Q: What does HSE06 hybrid DFT give for BaSnO3 (R-3) (at 10 GPa)?
A: The average volume per atom is 14.8 A^3/atom.
Measurements on BaSnO3 (Pm-3m) at ambient pressure find a volume of 13.87 Å³/atom (diffraction).

Task: estimate the r2SCAN meta-GGA result for orthorhombic AgCNS.
Answer: average volume per atom 20.0 A^3/atom
Experimentally, it has a volume of 20.16 Å³/atom (diffraction).

Q: What does PET-OMAD-S (machine-learned potential) give for Sn5S2SeTe2 (R-3m) ((0001) biaxial strain, ε = +0.8%)?
A: The average volume per atom is 27.1 A^3/atom.

Q: What does PET-OMat-S (machine-learned potential) give for BaFeS2O8 (P-3m1) (-0.75% uniaxial strain along [0001])?
A: The average volume per atom is 15.1 A^3/atom.

Q: What does DFT (PBEsol) give for Al2Ga3As5 (I-4m2) ((001) biaxial strain, ε = +1%)?
A: The average volume per atom is 23.0 A^3/atom.

Task: estimate the PET-OMat-S (machine-learned potential) result for ZnLiNaS2 (P3m1) ((0001) biaxial strain, ε = +1.5%).
Answer: average volume per atom 19.2 A^3/atom

Task: estimate the EAM (force field) result for Al4CuNiMo2 (Amm2) (remark: doubtful: it relaxed to a cell whose proportions differ from the given one's by over 8%).
Answer: average volume per atom 15.5 A^3/atom

Q: What does r2SCAN+rVV10 give for GaScN2 (P-3m1)?
A: The average volume per atom is 12.2 A^3/atom.